Computed values

Task: estimate the r2SCAN+rVV10 result for Rb2Lu2HfO6 in Cm.
Answer: magnetic moment per atom 0.00 μ_B/atom

Q: What does DFT (r2SCAN) give for Na2BeF4 in Fddd?
A: The V/N is 11.8 Å^3/atom.
In experiments on Na2BeF4 (P21/c), the volume is 12.51 Å³/atom (diffraction).

Task: estimate the hybrid DFT (HSE06) result for 2D layered perovskite Cs3Sb2I9.
Answer: calculated E_g^dir 1.87 eV

Q: What does r2SCAN+rVV10 give for Li4IrPdPt2 in P-6m2, no. 187?
A: The V/N is 13.3 Å^3/atom.

Q: What does DFT (r2SCAN) give for AuAlSe2 in I-42d?
A: The V/N is 24.2 Å^3/atom.

Q: What does hybrid DFT (HSE06) give for Lu(IO3)(OH)2 in P1, no. 1?
A: The calculated E_g^dir is 5.17 eV.

Q: What does DFT (r2SCAN) give for KMn2SbSe in I4mm, no. 107?
A: The DOS effective mass of electrons m_de is 2.10 mₑ, the lightest principal electron mass is 1.27 mₑ, the largest principal value of the conduction-band effective mass tensor is 1.61 mₑ, the splitting between the lowest and next conduction bands at the conduction band minimum is 0.24 eV, the valence-band DOS effective mass is 1.63 mₑ and the minimum eigenvalue of the hole effective-mass tensor is 0.28 mₑ.

Q: What does DFT (r2SCAN) give for Mg2PdCd in Fm-3m, no. 225?
A: The magnetic moment per atom is 0.00 μ_B/atom.

Task: estimate the Boltzmann equation in PET-MAD (on a structure that the potential relaxed and DFT didn't) result for ZrICl in P-6m2 (temperature: 300).
Answer: phonon MFP at 50% of cumulative κ_L at 300 K from the Boltzmann transport equation with an MLIP 45.4 nm

Task: estimate the r2SCAN+rVV10 result for KAlBr4 in I4_1/a, no. 88.
Answer: density ρ 3.28 g/cm^3, energy relative to the most stable decomposition products 20 meV/atom and energy of cohesion 3.32 eV atom⁻¹

Q: What does self-consistent phonons (a learned potential corrected by PBEsol, on DFT's structure as the potential relaxed it when warm) give for PbBr2 in P21/m (temperature: 300)?
A: The static frequency of the softest superlattice mode at 300 K from SCPH using an interatomic potential corrected to PBEsol is 16 cm^-1, the static SCPH frequency of the lowest cell-doubling mode at 300 K with a PBEsol-corrected potential is 22 cm^-1, the static SCPH frequency of the lowest Γ-point optical mode at 300 K with a PBEsol-corrected potential is 32 cm^-1, the SCPH anharmonicity score at 300 K for the structure relaxed by a PBEsol-corrected machine-learned interatomic potential is 0.37, the atomic volume at 300 K from SCPH with a PBEsol-corrected machine-learning potential is 33.47 Å^3/atom and the lattice vibrational contribution to the free energy at 300 K within SCPH on a PBEsol-corrected potential is -82.9 meV/atom.
As measured, PbBr2 (Pnma) has a volume of 30.32 Å³/atom (diffraction).

Q: What does DFT (r2SCAN) give for NaAlF4 in Pnc2, no. 30?
A: The ε_∞ is 1.86, the lowest optical phonon frequency is 89 cm^-1, the top of the phonon spectrum at Γ with the LO–TO correction applied is 834 cm^-1 and the inverse effective dielectric constant (1/ε_∞ − 1/ε_0) is 0.378.

Task: estimate the DFT (r2SCAN) result for NaZnP in P6_3/mmc, no. 194.
Answer: ε_∞ 7.89, lowest optical phonon frequency 65 cm^-1, top of the phonon spectrum at Γ with the LO–TO correction applied 391 cm^-1 and in-phase vibration frequency of Na and its periodic replicas 146 cm^-1

Q: What does r2SCAN+rVV10 give for KGe5P7 in Pmc2_1, no. 26?
A: The formation energy per atom is -0.14 eV atom⁻¹.

Q: What does HSE06, on the structure from r2SCAN+rVV10 give for elpasolite Cs2LiYCl6?
A: The electronic contribution to the relative permittivity at the HSE06 level is 2.82.

Q: What does r2SCAN+rVV10 give for K4OBr2 in I4/mmm, no. 139?
A: The density ρ is 2.60 g/cm^3, the energy relative to the most stable decomposition products is 2 meV/atom and the energy of cohesion is 3.01 eV atom⁻¹.

Task: estimate the DFT (r2SCAN) result for V5S4 in I4/m, no. 87.
Answer: V/N 14.0 Å^3/atom
Experiment gives it a volume of 14.47 Å³/atom (diffraction).

Task: estimate the r2SCAN+rVV10 result for Cs2NaSbSe4 in I-42m, no. 121.
Answer: calculated E_g^dir 2.00 eV

Task: estimate the DFT (r2SCAN) result for ThGeO4 in I4_1/amd, no. 141.
Answer: average electron effective mass 0.55 mₑ

Q: What does hybrid DFT (HSE06) give for NaCu3Te2 in C2/m, no. 12?
A: The calculated E_g^dir is 0.88 eV.

Task: estimate the DFT (r2SCAN) result for Ir2CoGa in Fm-3m, no. 225.
Answer: magnetic moment per atom 0.65 μ_B/atom

Task: estimate the DFT (r2SCAN) result for K3BC2N2 in Cm, no. 8.
Answer: low-frequency dielectric constant 7.4

Q: What does DFT (r2SCAN) give for BaCu8As4 in I4/m, no. 87?
A: The density ρ is 7.33 g/cm^3, the energy relative to the most stable decomposition products is -19 meV/atom, the energy of cohesion is 3.71 eV atom⁻¹ and the D(E_F) is 0.29 per eV per atom.

Q: What does hybrid DFT (HSE06) give for NaLi2BrCl2 in Cmc2_1, no. 36?
A: The calculated energy gap is 6.21 eV.